Calculated properties

Task: estimate the r²SCAN+rVV10 result for TlGaSSe (space group No. 156) (+2.25% biaxial strain in the (0001) plane, other dimensions held).
Answer: theoretical direct gap E_g,dir 0.292 eV

Q: What does r2SCAN give for CaAl2HfO6 (space group No. 155)?
A: The hole eff. mass (directional harmonic avg.) is 0.960 mₑ.

Q: What does PBE give for Pt8Ge3Si5 (space group No. 6)?
A: The electronic DOS in a window of about ±0.4 eV centered on the Fermi energy is 0.273 states/eV per atom.

Q: What does vdW-DF-cx give for SiO2 (space group No. 9) (remark: doubtful)?
A: The hole eff. mass (directional harmonic avg.) is 2.886 mₑ.

Task: estimate the HSE06 result for TaNbV2O10 (space group No. 6).
Answer: theoretical E_gap 3.2 eV

Task: estimate the PBE result for β-Sn3N4 (space group P63/m) (remark: doubtful: it includes the strain energy of another functional's geometry).
Answer: formation energy 0.3 eV per atom

Task: estimate the PBE result for La2Sn (space group P63/mmc) (on the lattice of La2Pb) (remark: without LO-TO splitting).
Answer: highest phonon wavenumber at q = 0 (without LO–TO splitting) 118 cm⁻¹

Task: estimate the rVV10 result for WNbS2Te2 (space group No. 156) (on the lattice of WVS2Te2).
Answer: N(E_F) 1.018 states/eV per atom

Q: What does PBEsol give for W4N3 (space group I4/mmm) (at 4 GPa)?
A: The electronic DOS in a window of about ±0.2 eV centered on the Fermi energy is 0.678 states/eV per atom.

Q: What does LDA give for Sc4GeO8 (space group C2/m) (remark: doubtful)?
A: The hole eff. mass (directional harmonic avg.) is 6.512 mₑ.

Q: What does PBEsol give for ScInO3 (space group No. 194) (-3% biaxial strain in the (10-10) plane) (remark: doubtful)?
A: The E_strain is 17.39 meV/atom.

Task: estimate the r2SCAN result for Ni2GeSi (space group P21).
Answer: electronic DOS in a window of about ±0.2 eV centered on the Fermi energy 0.358 states/eV per atom

Experiment gives LiCl (Fm-3m) a volume of 17.00 Å³/atom (diffraction).
Q: What does LDA give for rock-salt LiCl (space group Fm-3m)?
A: The average volume per atom is 15 Å³/atom.

Q: What does r2SCAN give for InSc5N6 (space group No. 187)?
A: The density is 4.276 g/cc, the average nearest-neighbor distance is 2.153 Å, the unit cell dimension a is 3.729 Å, the c-axis lattice parameter is 13.66 Å and the average of the 4 shortest interatomic distances from the Sc site is 2.173 Å.

Experiment gives Pd (Fm-3m) a volume of 14.71 Å³/atom (diffraction).
Q: What does LDA give for face-centered cubic Pd?
A: The average volume per atom is 14 Å³/atom.

Experiment gives unstrained RuAl2 (Fddd) a band gap of 0.3 eV (polycrystal, 95% dense, Arrhenius fit of resistivity above 500 K).
Task: estimate the mBJ result for RuAl2 (space group I4/mmm) (-0.5% biaxial strain in the (001) plane).
Answer: theoretical E_gap 0.0 eV